{"compound": "Sr2Ca2Cd2As2SbP", "space_group": "Cm", "method": "SevenNet-0+D3(BJ) (machine-learned potential)", "volume [Å³ per atom]": 26.4}
{"compound": "La6Sb3Se2S", "space_group": "C2/m", "system": "-3% [010] uniaxial strain", "method": "HSE06 hybrid DFT", "volume [Å³ per atom]": 30.4}
{"compound": "TaNb2Cr2Mo", "space_group": "Cmmm", "system": "+1.2% (010) biaxial strain", "method": "HSE06 hybrid DFT", "volume [Å³ per atom]": 15.5}
{"compound": "Ti3Cu4", "space_group": "I4/mmm", "system": "+2% (001) biaxial strain", "expt.": "unstrained Ti3Cu4 (I4/mmm): volume 13.86 Å³/atom (diffraction)", "method": "PET-OMat-S (machine-learned potential)", "volume [Å³ per atom]": 14.3}
{"compound": "YLuB2", "space_group": "P-1", "method": "HSE06 hybrid DFT", "volume [Å³ per atom]": 17.7}
{"compound": "Ba2Ga2Al2Se5S3", "space_group": "P1", "method": "r2SCAN meta-GGA", "volume [Å³ per atom]": 28.1}
{"compound": "ordered NiGa0.5Al0.5", "space_group": "P4/mmm", "method": "DFT (PBEsol)", "volume [Å³ per atom]": 11.8}
{"compound": "Ge2Si", "space_group": "P-62m", "method": "r2SCAN meta-GGA", "volume [Å³ per atom]": 17.9}